{"formula": "Cr1 O4 Se1", "sg": "P21/m, #11", "xc": "r²SCAN", "volume [Å³ per atom]": 13.2}
{"formula": "La1 Lu1 O8 Ta2", "sg": "C2, #5", "xc": "r²SCAN", "density ρ [g/cm3]": 8.66, "energy above the convex hull of competing phases [meV atom⁻¹]": 27, "atomization energy per atom [eV per atom]": 7.37}
{"formula": "Co1 F3", "sg": "Cmmm, #65", "xc": "r2SCAN linear response, Monte Carlo", "Néel point calculated by the linear-response method [K]": 605, "observed": "Co1 F3 (R-3c): Néel temperature = 460 K (Mössbauer spectroscopy)"}
{"formula": "F6 Fe2 Li1", "sg": "C2, #5", "xc": "r2SCAN+U", "volume [Å³ per atom]": 11.3, "observed": "F6 Fe2 Li1 (P42nm): volume = 11.34 Å³/atom (diffraction)"}
{"formula": "Ge1 Ni4 O8 Ti1", "sg": "F-43m, #216", "xc": "r2SCAN+U", "density ρ [g/cm3]": 5.62, "energy above the convex hull of competing phases [meV atom⁻¹]": 2}
{"formula": "Ir2 K3 O9 Y1", "sg": "P-6m2, #187", "xc": "r²SCAN", "volume [Å³ per atom]": 14.7}
{"formula": "Ag2 Sn1 Te2", "sg": "R-3m, #166", "xc": "r2SCAN+rVV10", "density ρ [g/cm3]": 7.08, "energy above the convex hull of competing phases [meV atom⁻¹]": 58, "atomization energy per atom [eV per atom]": 3.07}
{"formula": "Be1 Cr1 N4 Zn2", "sg": "I-4, #82", "xc": "HSE", "calculated minimum direct band gap [eV]": 2.53}
{"formula": "Nb2I7Cl", "sg": "Cc", "xc": "HSE", "calculated minimum direct band gap [eV]": 1.29}
{"formula": "Fe1 Mn5 O8", "sg": "R-3, #148", "xc": "r²SCAN", "highest magnetic moment on any atom [μB]": 3.87, "saturation magnetic polarisation Js [T]": 0.53, "E(lowest non-FM order) − E(FM) [meV per magnetic atom]": -109}
{"formula": "Li2FeSiO4", "sg": "I212121", "case": "bands: r2scan", "xc": "constrained RPA (on r2SCAN's bands without spin)", "cRPA Hubbard U for the frontier d bands [eV]": 5.7, "Hund's exchange JH of the frontier d bands from constrained RPA [eV]": 0.52, "U_cRPA/W for the frontier d states": 2.80, "interionic electron-transfer cost normalised to the hopping-induced spread of the orbitals": 17.08}
{"formula": "vacancy-ordered double perovskite K2PdCl6", "sg": "Fm-3m", "xc": "HSE06 under pressure (with r2SCAN+rVV10's cells and pressures)", "HSE06 band gap volume deformation potential [eV]": 2.11, "change in the lowest direct HSE06 energy gap per unit volumetric strain [eV]": 2.05}
{"formula": "NaTl2YF6", "sg": "Fm-3m", "xc": "r²SCAN", "magnetic moment [μB per atom]": 0.00}
{"formula": "F7 La1 Pb2", "sg": "P3m1, #156", "xc": "HSE", "calculated energy gap [eV]": 5.91}
{"formula": "Li1 O8 Sb3", "sg": "P2, #3", "xc": "DFT-LDA", "magnetic moment [μB per atom]": 0.00}
{"formula": "pyrite-type ZnSe2", "sg": "Pa-3, #205", "xc": "HSE", "calculated energy gap [eV]": 1.66}
{"formula": "CdFeF4", "sg": "I4/mcm", "xc": "r2SCAN+U", "ΔHf [eV per atom]": -2.48}
{"formula": "Ba4 Mn2 O12 Si1 Ti1", "sg": "R-3m, #166", "xc": "r²SCAN", "magnetic moment [μB per atom]": 0.00}
{"formula": "F3 H4 N1 S1", "sg": "P-1, #2", "xc": "r2SCAN+D4", "calculated energy gap [eV]": 3.00}
{"formula": "Cu2 O6 Tc1 Zn1", "sg": "P-1, #2", "xc": "r²SCAN", "highest magnetic moment on any atom [μB]": 0.66, "saturation magnetic polarisation Js [T]": 0.00, "E(lowest non-FM order) − E(FM) [meV per magnetic atom]": -5}
{"formula": "O1 S1 Zr1", "sg": "P3m1, #156", "xc": "HSE", "calculated minimum direct band gap [eV]": 3.17}
{"formula": "Li2 O7 V3", "sg": "P1, #1", "xc": "HSE", "magnetic moment [μB per atom]": 0.00}
{"formula": "Gd1 H1 O2", "sg": "P212121, #19", "xc": "r²SCAN", "highest magnetic moment on any atom [μB]": 6.87, "saturation magnetic polarisation Js [T]": 0.00, "E(lowest non-FM order) − E(FM) [meV per magnetic atom]": -4}
{"formula": "Ba2 Cd1 Cu2 S4", "sg": "P-4m2, #115", "xc": "r²SCAN", "volume [Å³ per atom]": 22.3}